DFT results

formula  symmetry  system  method  result  expt.
monoclinic TlAlS₂  C2/c  -  DD-RSH-CAM  calculated direct band gap 2.910 eV  -
BaLuF5  P4/mmm  -  HLE16  calculated direct band gap 8.142 eV  -
MgHgGe2As4  I-4  -1.2% uniaxial strain along [001]  HSE06  calculated direct band gap 0.627 eV; strain energy per atom 0.552 meV per atom; uniaxial normal stress (compression negative) -0.581 GPa  -
cubic platinum ditelluride (PtTe₂)  Fd3̄m  -  HSE06  calculated direct band gap 0.953 eV  PtTe2 (layered 1T, P-3m1): band gap = 0.5 eV (monolayer, scanning tunneling spectroscopy)